DFT results

Calculations on Fe-site Pt in Heusler FeCo₂Si (dopant: Pt, 12.5%) with HSE03 yield a DOS within ~0.4 eV of E_F of 0.127 states/eV per atom, an electron spin polarization in an energy window around E_F of 84.31 %, a total spin moment m_s of the cell of 46 μ_B and a max. atomic spin moment m_s of 3.331 μ_B.

Calculations on the (010) facet of LiSeAsS (Cm) (13.2 Å slab) with optB88-vdW yield a calculated bandgap of 0.70 eV.

With r2SCAN, we obtain for AgAlO2 (Pna21) an atomic volume of 12.7 Å3/atom. Measurements on it find a volume of 12.73 Å³/atom (diffraction).

With r2SCAN+rVV10, we obtain for Co-site Ni in Al₉CoRuMo (R3) (substituted fraction x = 1/4) (remark: doubtful) a total spin moment m_s of the cell of 4.018 μ_B.